{"compound": "alpha-CaF₂", "method": "HSE06", "theoretical direct band gap [eV]": 9.673, "experiment": "smallest direct gap 11.7 eV (fluorite, single crystal, Γ15-Γ1 interband transition, above exciton peak, reflection spectra)"}
{"compound": "trigonal O₆OsSr₂", "space_group": "P3̄", "method": "LDA", "theoretical direct band gap [eV]": 1.044}
{"compound": "trigonal FH₂K₃", "space_group": "P3̄m1", "method": "PBE0", "theoretical direct band gap [eV]": 5.883}
{"compound": "tetragonal AsGaIn₂P₂", "space_group": "I4̄m2", "system": "(001)-plane biaxial strain: +3%", "method": "BEEF-vdW", "remark": "doubtful: the gap is so narrow that the bands may be crossed or inverted", "theoretical direct band gap [eV]": 0.027}
{"compound": "monoclinic SSe₃TeZn₅", "space_group": "Cm", "system": "+2% biaxial (001) strain at constant perpendicular cell length", "method": "GW (G₀W₀@HSE06)", "theoretical direct band gap [eV]": 2.444}
{"compound": "ullmannite-type IrSbSe", "space_group": "P213", "method": "evGW0@r2SCAN", "theoretical direct band gap [eV]": 1.776}
{"compound": "rock-salt SrO", "space_group": "Fm-3m", "system": "+1.6% biaxial strain in the (001) plane", "method": "LDA", "theoretical direct band gap [eV]": 3.161, "experiment": "SrO (Fm-3m): smallest direct gap 5.79 eV (at X, at an unstated temperature, by optical measurements, on a single crystal)"}
{"compound": "trigonal CdMg₃O₆Zn₂", "space_group": "P3m1", "method": "PBEsol", "theoretical direct band gap [eV]": 0.580}
{"compound": "triclinic K₄NiS₈Sb₂", "space_group": "P1̄", "system": "using the K₄NiP₂S₈ cell parameters", "method": "HSE06", "theoretical direct band gap [eV]": 2.795}
{"compound": "orthorhombic Al₂GaN₃", "space_group": "Imm2", "system": "(001)-plane biaxial strain: -1%", "method": "DD-r2SCANH", "theoretical direct band gap [eV]": 5.379, "experiment": "Al2GaN3 (alloy, P63mc): band gap 4.87 eV (film, optical transmittance and reflectance)"}
{"compound": "orthorhombic As₂Ga₄InSb₃", "space_group": "Imm2", "system": "(001)-plane biaxial strain: -1%", "method": "HISS", "theoretical direct band gap [eV]": 0.875, "strain-induced change in total energy [meV/atom]": 1.827, "mean biaxial stress (tension positive) [GPa]": -1.100}
{"compound": "corundum-type In2O3", "space_group": "R-3c", "method": "r2SCAN+D3(BJ)+SOC", "theoretical direct band gap [eV]": 1.877, "experiment": "In2O3 (cubic, Ia-3): band gap 2.8 eV (direct)"}
{"compound": "fergusonite LuNbO₄", "space_group": "C2/c", "method": "HSE06", "theoretical direct band gap [eV]": 5.420}
{"compound": "Cs2NaLiZn2Se4", "space_group": "C222", "method": "GW (G₀W₀@PBEsol)", "theoretical direct band gap [eV]": 2.905}
{"compound": "B2PSb", "space_group": "I-42d", "system": "on the lattice of B2PAs", "method": "HSE06", "theoretical direct band gap [eV]": 1.513}
{"compound": "Zn4SSe3", "space_group": "P3m1", "method": "DD-RSH-CAM", "theoretical direct band gap [eV]": 3.047}